First-principles data

Q: What does GGA-PBE give for the (001) surface plane of rocksalt SnTe (slab thickness = 16.0 Å)?
A: The valence band maximum below the vacuum level is 4.17 eV.

Task: estimate the LDA result for the neutral Al_As defect (site 4 of 4) in Al5In2As7 (I-4m2, tetragonal) (calculated in a cell of 28 atoms) (remark: doubtful).
Answer: net spin magnetisation per cell 0.331 μB and highest spin moment of any atom 0.138 μB

Q: What does GGA-PBEsol give for BaZn2P2 (I4/mmm)?
A: The density of electronic states g(E) within roughly 0.2 eV on either side of the Fermi level is 0.049 states/eV per atom.

Q: What does AM05 give for the (010) surface plane of VTiO4 (Cmmm, orthorhombic) (slab thickness = 13.0 Å)?
A: The density of electronic states g(E) within roughly 0.2 eV on either side of the Fermi level is 0.386 states/eV per atom, the spin polarization near the Fermi level is 99.42 % and the highest spin moment of any atom is 1.053 μB.

Task: estimate the GGA-PBEsol result for chalcopyrite CdGeAs2 (I-42d).
Answer: bulk elastic modulus 62 GPa
Experiment gives it a bulk modulus of 69.9 GPa (from the measured elastic constants of Hailing et al. 1982).

Q: What does r2SCAN+D3(BJ) give for the (0001) surface plane of hcp Ag (P63/mmc, hexagonal) (slab thickness = 9.5 Å)?
A: The density of electronic states g(E) within roughly 0.2 eV on either side of the Fermi level is 0.282 states/eV per atom.

Q: What does GGA-PBE give for NbTaLi2O6 (Amm2, orthorhombic)?
A: The length of lattice vector a is 5.674 Å, the unit-cell parameter b is 6.635 Å, the unit-cell parameter c is 7.633 Å, the calculated density is 4.435 g/cm³, the nearest-neighbor distance averaged over all atoms is 1.912 Å and the closest atom–atom distance is 1.783 Å.

Task: estimate the r²SCAN result for the (11-20) surface plane of PbSnSTe (R3m, rhombohedral) (slab thickness = 11.0 Å).
Answer: valence band maximum below the vacuum level 4.49 eV

Q: What does r²SCAN give for a two-dimensional (2D) nanosheet of TiSTe (P3m1, trigonal) (3-layer slab) (remark: doubtful)?
A: The density of electronic states g(E) within roughly 0.2 eV on either side of the Fermi level is 0.316 states/eV per atom.

Q: What does MACE-MPA-0 (machine-learned potential) give for NbTaY6O14 (C2/m, monoclinic)?
A: The Hill shear modulus is 86.14 GPa, the Young's modulus (Voigt–Reuss–Hill average) is 218.6 GPa, the maximum zone-centre phonon frequency ω_max of the modelled cell is 817.5 1/cm, the Poisson's ratio (Voigt–Reuss–Hill average) is 0.269, the polycrystalline longitudinal sound velocity is 6.893 km s⁻¹ and the aggregate shear-wave velocity VS is 3.876 km s⁻¹.

Q: What does revPBE give for MnCs2HF5 (I4mm, tetragonal) (remark: doubtful)?
A: The orientationally averaged effective hole mass (harmonic average) is 7.444 mₑ.

Task: estimate the GGA-PBEsol result for the neutral V_O defect (site 1 of 6) in ZrHf3O8 (Amm2, orthorhombic) (24-atom supercell, elemental reference states).
Answer: defect formation enthalpy ΔHf 6.33 eV